Calculated properties

Formula, Symmetry, measured, Method, V/N [Å³ per atom]
sodium tellurate, P21/c, volume = 13.20 Å³/atom (diffraction), r²SCAN+rVV10, 13